First-principles data

Ca4MgO5 (C2/m)
functional: r2SCAN
density: 3.40 g/cm³
energy above competing phases: 64 meV/atom
cohesive energy: 5.53 eV/atom

Ag<sub>3</sub>PS<sub>4</sub> (I-42m, No. 121)
functional: r2SCAN
volume: 22 Å³/atom
experimental value: Ag3PS4 (Pmn21): volume = 21.32 Å³/atom (diffraction)

B4 MgSe, (10-10) slab
functional: r2SCAN
ionization energy: 6.4 eV

Ag<sub>2</sub>HgSnSe<sub>2</sub>S<sub>2</sub> (C2, No. 5), (2 0 -1) slab
functional: r²SCAN+rVV10
remark: perhaps lowered by a distortion
surface energy: 0.4 J/m2

C<sub>7</sub>H<sub>4</sub>OClF (P2<sub>1</sub>/c, No. 14), (2 0 -1) slab
functional: r²SCAN+rVV10
surface energy: 0.1 J/m2

NiAuSn (Pnma)
functional: r2SCAN
bulk modulus: 120 GPa

Zr<sub>2</sub>Cu<sub>7</sub> (C2/m, No. 12)
functional: r2SCAN
formation energy: -0.2 eV/atom

CaFe<sub>4</sub>Al<sub>8</sub> (I4/mmm, No. 139)
functional: r2SCAN
net magnetic moment: 0.6 μB/atom

LaCF (C2/m, No. 12)
functional: r²SCAN+rVV10
net magnetic moment: 0.0 μB/atom

Cu2GaS3 (Cc)
functional: r2SCAN
bulk modulus: 86 GPa

AgZn<sub>2</sub>GaS<sub>4</sub> (I-42m, No. 121)
functional: r2SCAN
volume: 20 Å³/atom

NiPtSi<sub>2</sub> (P2<sub>1</sub>/m, No. 11)
functional: r2SCAN
volume: 14 Å³/atom

Fe<sub>2</sub>BiO (I4<sub>1</sub>/amd, No. 141)
functional: HSE06
calculated band gap: 0.0 eV

MnFe<sub>3</sub>Co<sub>4</sub> (Im-3m, No. 229)
functional: r2SCAN
formation energy: -0.2 eV/atom

ScV<sub>2</sub>Ga<sub>4</sub> (I4/mmm, No. 139), (1 0 1) slab
functional: r2SCAN
work function: 4.6 eV

CeGa<sub>2</sub>H<sub>2</sub> (P-3m1, No. 164)
functional: r2SCAN
remark: the magnetic order is undecided
largest atomic moment: 0.96 μB
magnetisation: 0.00 T
size of the spin polarisation at Fermi level: 0.00 %
lead of parallel spins over the best other order: -1 meV per magnetic atom